PET-MAD-S 1.6 (machine-learned potential) predicts that Zr12In2BiPb (Fm-3) has a mean atomic volume of 22.9 Å^3/atom.

DFT (r2SCAN) gives tetragonal UPtGa5 (P4/mmm) (remark: not the ground state) a mean atomic volume of 18.1 Å^3/atom.

DFT-PBEsol gives Lu2WMo (P4mm) a mean atomic volume of 20.8 Å^3/atom.

DFT-PBEsol predicts that tetragonal CoCu8 (I4/mmm) has a mean atomic volume of 11.2 Å^3/atom.

MACE-MPA-0 (machine-learned potential) predicts that tetragonal MnCu4ZnInGa (P4/mmm) (remark: doubtful: it relaxed to a cell whose proportions differ from the given one's by over 8%) has a mean atomic volume of 14.2 Å^3/atom.

rVV10 predicts that trigonal Co3CuAl4 (P3m1) has a mean atomic volume of 13.2 Å^3/atom.

DFT-PBEsol predicts that rhombohedral Ba2CoB2O6 (R-3m) (under biaxial strain of +3.6% in the (0001) plane) has a mean atomic volume of 12.6 Å^3/atom.

EAM (force field) gives trigonal TaMoFe4 (P-3m1) (under biaxial strain of -1.2% in the (0001) plane) a mean atomic volume of 12.9 Å^3/atom.

PBEsol+D3 predicts that Al2NP (R3m) has a mean atomic volume of 14.9 Å^3/atom.

DFT-PBEsol predicts that K2NiF4-type calcium orthogermanate (under biaxial strain of +0.75% in the (100) plane) has a mean atomic volume of 11.8 Å^3/atom. In the lab, unstrained Ca2GeO4 (Pnma) shows a volume of 14.46 Å³/atom (295 K, diffraction).

rMS-RPBEl gives Ba4Mg3Cu (P4/mmm) a mean atomic volume of 39.7 Å^3/atom.

DFT (r2SCAN) predicts that orthorhombic K2SBr3Cl3 (Fmm2) has a mean atomic volume of 28.3 Å^3/atom.

r²SCAN+D3(BJ) predicts that orthorhombic NbW2MoS8 (Pmm2) has a mean atomic volume of 18.2 Å^3/atom.

AM05 gives rhombohedral Ti3Co4Cu (R-3m) a mean atomic volume of 11.9 Å^3/atom.

hybrid DFT (HSE06) predicts that tetragonal CuAlSiTe4 (I-4) (under biaxial strain of -1% in the (001) plane) has a mean atomic volume of 29.5 Å^3/atom.

MACE-MPA-0 (machine-learned potential) predicts that triclinic HfSiGe2O8 (P-1) (P-1 atomic arrangement with 50% mixed pairs) has a mean atomic volume of 9.9 Å^3/atom.

r²SCAN+D3(BJ) predicts that monoclinic HfTaTeSSe2 (C2/m) (under biaxial strain of +1.6% in the (010) plane) has a mean atomic volume of 25.2 Å^3/atom.

r²SCAN+D3(BJ) predicts that rhombohedral Sn2PSe2 (R-3m) (uniaxially strained by +1.6% along [11-20]) has a mean atomic volume of 24.4 Å^3/atom.

DFT-PBEsol gives La2LiAuIn4 (Amm2) a mean atomic volume of 24.1 Å^3/atom.

HSE12s predicts that orthorhombic CrMoAs2 (Pmc21) (under 8 GPa pressure) has a mean atomic volume of 14.1 Å^3/atom.

hybrid DFT (HSE06) predicts that delta-AuSn (P63/mmc) (under biaxial strain of -2% in the (0001) plane) has a mean atomic volume of 22.4 Å^3/atom. Measurements on unstrained AuSn (P63/mmc) find a volume of 22.35 Å³/atom (diffraction).

DFT (r2SCAN) predicts that FeRh2In (P4/mmm) (spins parallel) has a mean atomic volume of 15.0 Å^3/atom.

EAM (force field) predicts that tetragonal AgCo4 (I4/m) (under biaxial strain of +1.5% in the (001) plane) has a mean atomic volume of 12.6 Å^3/atom.

PET-OMat-S (machine-learned potential) gives orthorhombic Fe3Ir13 (Amm2) a mean atomic volume of 14.0 Å^3/atom.

DFT (r2SCAN) predicts that Hf2Nb2WC5 (R3m) (at 6 GPa) has a mean atomic volume of 11.3 Å^3/atom.

DFT-PBEsol predicts that tetragonal Ce2AsCl2I (P4mm) has a mean atomic volume of 24.8 Å^3/atom.

hybrid DFT (HSE06) predicts that LaPd5 (F-43m) has a mean atomic volume of 18.1 Å^3/atom. Experiment gives LaPd5 (P6/mmm) a volume of 17.97 Å³/atom (diffraction).

optPBE-vdW predicts that C16H6F4N2O2 (P21/c) (at 4 GPa) has a mean atomic volume of 8.9 Å^3/atom. As measured, C16H6F4N2O2 (P21/c) at ambient pressure has a volume of 10.29 Å³/atom (100 K, diffraction).

DFT-PBEsol predicts that orthorhombic La2Cu2O5 (Pbam) (under biaxial strain of +0.8% in the (100) plane) has a mean atomic volume of 12.1 Å^3/atom. Experimentally, unstrained La2Cu2O5 (Pbam) has a volume of 12.52 Å³/atom (296 K, diffraction).

PET-OMAD-S (machine-learned potential) gives tetragonal BaRu2BiP (I4mm) a mean atomic volume of 22.4 Å^3/atom.

DFT-PBEsol predicts that hexagonal Mg4IrAuIn2 (P-6m2) has a mean atomic volume of 19.8 Å^3/atom.

HISS gives hexagonal Ta6NiAs2 (P-62m) a mean atomic volume of 16.2 Å^3/atom.